crystal  symmetry  case  method  result  lab value
PbTe  Cmcm  -  HSE06, on the structure from rev-vdW-DF2, of the electrons alone, at long wavelengths  HSE06-calculated refractive-index anisotropy Δn 1.184; refractive index n (HSE06) 4.394  PbTe (Fm-3m): refractive index = 5.5 (infrared)
Sc2PdSi3  P63/mmc  -  r2SCAN  theoretical density 4.59 g/cc; energy above the lowest-energy combination of other phases 29 meV per atom; cohesive energy per atom 5.17 eV/atom; N(EF) 0.27 per eV per atom  -
ScHfPS2  P3m1  -  r2SCAN  magnetic moment per atom 0.0 μ_B/atom  -
Ca2PtInGaAs3  P-3m1  (01-13) facet  r2SCAN+rVV10  specific surface energy 0.9 J/m²  -
Y2TaIr2PtSb3  I-4m2  (001) surface  r2SCAN  specific surface energy 1.2 J/m²  -
Ba2MgTaO6  Fm-3m  -  r2SCAN  theoretical density 6.94 g/cc; energy above the lowest-energy combination of other phases 77 meV per atom; cohesive energy per atom 6.10 eV/atom; N(EF) 0.48 per eV per atom  -
Al2O3  Pnnm  -  r2SCAN  shear modulus of elasticity 56 GPa; elastic modulus (E) 154 GPa  Al2O3 (corundum, R-3c): Young's modulus = 380 GPa (synthetic); Al2O3 (phase not stated): shear modulus = 163 GPa (polycrystal, 298 K)
OsZnGaGe  P42nm  -  r2SCAN  volume 18 Å^3/atom  -
Ag2AlO2  R-3m  -  r2SCAN  theoretical density 7.79 g/cc; energy above the lowest-energy combination of other phases 53 meV per atom; cohesive energy per atom 4.70 eV/atom; N(EF) 0.07 per eV per atom  -
NaAc3GeTe3  Pm-3m  -  Boltzmann transport with scattering in proportion to the density of states (r2SCAN's bands fitted to HSE06's, with spin-orbit coupling)  thermopower of the undoped material at 300 K with DOS-proportional scattering -2 μV/K; thermoelectric power for 10²⁰ electrons/cm³ at 300 K assuming a relaxation time inversely proportional to the density of states -11 μV/K; Seebeck coefficient α at 300 K for 10²⁰ cm⁻³ hole doping with relaxation time τ ∝ 1/DOS 17 μV/K  -
Mo2SiSe2S4  P21/m  -  HSE06  calculated E_gap 0.9 eV  -
Mg11HgAs8  I41  -  r2SCAN+rVV10  calculated E_gap 1.2 eV  -
CsLiGa2S2Cl4  P1  -  HSEsol  volume 26 Å^3/atom  -
Mg12HfV4O18  P2/m  -  r2SCANh  volume 10 Å^3/atom  -
Sr2C12HF  P-6m2  -  r2SCAN  volume 11 Å^3/atom  -
TlBa2NbO6  Fm-3m  (210) facet  r2SCAN  IP 5.3 eV  -
Dy2Zn17  R-3m  -  r2SCAN  intrinsic resistivity at 300 K 17 micro-ohm cm  -
Bi2O3  R-3c  -  r2SCANh  calculated band gap in the presence of spin-orbit coupling 3.04 eV; energy above the lowest-energy combination of other phases 53 meV per atom  Bi2O3 (α, monoclinic, P21/c): band gap = 2.85 eV
HfZr2TiO8  P21  (210) surface  r2SCAN+rVV10  specific surface energy 1.5 J/m²  -
LiSi2BN4  Pmn21  -  r2SCAN  shear modulus of elasticity 173 GPa; elastic modulus (E) 417 GPa  -
Ca2In2N  R-3m  -  r2SCAN+rVV10  bulk modulus 48 GPa  -
Nb19Ge5  P-3  (20-21) facet  r2SCAN  specific surface energy 2.3 J/m²  -
Fe2O3  C2/m  element: Fe  harmonic phonons (r2SCAN+U, with PBEsol+U's Born charges)  r2SCAN+U frequency of the lowest zone-center optical mode (imaginary reported as negative) 111 cm-1; r2SCAN+U maximum zone-center phonon frequency without the nonanalytic correction 758 cm-1; min ωph(q) over cell-doubling q (r2SCAN+U, < 0 if imaginary) 61 cm-1; largest imaginary phonon frequency (r2SCAN+U, reported as negative, 0 if none) 0 cm-1; maximum phonon frequency (r2SCAN+U) 786 cm-1; centroid of the r2SCAN+U phonon DOS 363 cm-1  Fe2O3 (corundum-type alpha, R-3c): highest zone-centre phonon = 614 cm⁻¹ (powder, Raman)
BaO  P63/mmc  -  TASK  calculated Eg,dir^TASK − Eg,fund^TASK 0.00 eV  -